Simulation summary

Crystal	Symmetry	Case	Method	Remark	Result	measured
chalcopyrite ZnGeP2	I-42d, #122	-	rVV10, under hydrostatic pressure	-	incompressibility 73 GPa	bulk modulus = 79 GPa (energy-dispersive x-ray diffraction in a diamond anvil cell)
Al2MgO4 spinel	-	at the r2SCAN geometry	AFQMC	in a supercell of 14 atoms, carried to the infinite crystal by the RPA	average volume per atom 10 Å³ per atom	volume = 9.45 Å³/atom (diffraction)
α-IrNa2O3	-	-	B3LYP	-	average volume per atom 12 Å³ per atom	-
orthorhombic Mn3B4	Immm, #71	-	MS2	-	spin magnetic moment of Mn 2.07 μB	ordered moment = 2.92 μB (for Mn, the larger of two Mn sites' saturated moments, by neutron diffraction)
cubic Ru4LaP12	Im-3, #204	-	revPBE+D3	-	ΔH_f -0.8 eV per atom	-
cubic Eu3S4	I-43d, #220	-	r2SCAN	-	energy required to separate the solid into free neutral atoms 4.84 eV per atom	-
rhombohedral CrSc3O6	R-3, #148	-	BEEF-vdW	-	lattice constant a 8.856 Å; lattice parameter c 10.319 Å	a = 8.82, c = 10.22 Å
delafossite CuFeO2	R-3m	-	LAK	in its own antiferromagnetic order	net spin moment 0.0 μB/atom	saturation moment per atom = 1.25 μB (delafossite, rhombohedral, powder, in a saturating field, 8 K, pulsed-field magnetization)
NdN	Fm-3m	-	rev-vdW-DF2	-	average volume per atom 17 Å³ per atom	volume = 17.18 Å³/atom (diffraction)
β-Ge3N4	P63/m, #176	-	r2SCAN0	-	computed minimum direct energy gap 4.99 eV	-
monoclinic Hg2SO4	P2/c, #13	-	rVV10	-	lattice constant a 6.396 Å; b-axis lattice constant 4.447 Å; lattice parameter c 8.512 Å; lattice angle β 92.78 degrees	a = 6.28, b = 4.427, c = 8.367 Å (X-ray diffraction, on the paper's own axes)
rutile GeO2	P42/mnm, #136	-	r2SCAN+D3	-	C33 593 GPa; C44 161 GPa; C66 268 GPa	C33 = 599.4 GPa (rutile structure, 298 K), C44 = 161.5 GPa (rutile structure, 298 K), C66 = 258.4 GPa (rutile structure, 298 K)
hexagonal GaTi2	P63/mmc, #194	-	r2SCAN+D3	-	average volume per atom 16 Å³ per atom	volume = 16.15 Å³/atom (diffraction)
Pb2VO2(SeO3)2Cl	P21	-	HSE06+D3	-	ΔH_f -1.4 eV per atom	-
rock-salt EuO	-	-	HSE06+D3	-	ΔH_f -2.9 eV per atom	formation enthalpy = -592 kJ/mol (298 K)
cubic KF	Fm-3m, #225	-	B3LYP	-	Debye temp. 332 K	Debye temperature = 336 K (cubic)
C15 Rh2Lu	Fd-3m, #227	-	SCAN	-	net spin moment 0.0 μB/atom	-
monoclinic BiCsGeS4	P21/c, #14	-	LDA	-	ΔH_f -0.7 eV per atom	-
beta-tungsten oxide (W10O29)	-	-	HSE06+D3	-	lattice constant a 11.969 Å; b-axis lattice constant 3.754 Å; lattice parameter c 23.536 Å; lattice angle β 94.34 degrees	a = 12.08, b = 3.782, c = 23.62 Å (polycrystal, powder X-ray diffraction, on the paper's own axes)
orthorhombic CrC6O6	Pnma, #62	-	B3LYP	it relaxed far from the starting structure	ΔH_f -0.8 eV per atom	-
orthorhombic SnGaKSe4	I222, #23	-	r2SCAN	-	average volume per atom 32 Å³ per atom	-
monoclinic Ti3Na2O7	P21/m, #11	at the r2SCAN geometry	B3LYP	-	computed minimum direct energy gap 5.08 eV	optical gap = 3.7 eV (pristine, undoped, UV-vis diffuse reflectance)
hexagonal MnHoO3	P63cm, #185	-	r2SCAN+D3	4f moments left out	net spin moment 0.3 μB/atom	-
wurtzite-derived BeSiN2	-	-	SCAN	-	C33 545 GPa; C44 169 GPa; C66 198 GPa	-
rock-salt EuSe	Fm-3m, #225	-	optB88-vdW	the same as without the splitting, since it is a metal in optB88-vdW	highest zone-center phonon frequency with LO-TO splitting 140 cm⁻¹	zone-centre LO phonon = 182 cm⁻¹ (face centered cubic)
Rh2Si	Pnma	-	r2SCAN	-	net spin moment 0.0 μB/atom	-
zero-dimensional perovskite Cs4PbBr6	R-3c	-	B3LYP	without LO-TO splitting	highest phonon wavenumber at q = 0 (without LO–TO splitting) 115 cm⁻¹	Cs4PbBr6 (R-3c): highest zone-centre phonon = 126 cm⁻¹ (film, Raman spectroscopy)
trigonal Bi2SrO6	P-31m, #162	-	vdW-DF-cx	-	ΔH_f -1.4 eV per atom	-
zincochromite (Cr2ZnO4)	-	-	PBEsol	-	spin magnetic moment of Cr 2.28 μB	-
CdCl2-type FeCl2	-	-	revTPSS	it relaxed far from the starting structure	lattice constant a 3.506 Å; lattice parameter c 22.305 Å	a = 3.593, c = 17.58 Å (lawrencite, rhombohedral)
AlB2-type ZrB2	-	-	rVV10	-	ΔH_f -0.9 eV per atom	formation enthalpy = -322.59 kJ/mol (298 K)
cubic Al2Mg3Si3O12	Ia-3d, #230	-	LDA	-	polycrystalline shear modulus G 92.5 GPa; isotropic modulus of elasticity E 236 GPa; orientation-averaged Poisson's ratio 0.279; C11 304 GPa; C12 115 GPa; C13 115 GPa	shear modulus = 90 GPa (garnet, 298 K), Poisson's ratio = 0.27 (pyrope, 298 K), C11 = 296.2 GPa (garnet, Brillouin scattering), C12 = 117 GPa (pyrope, garnet, single crystal, 298 K)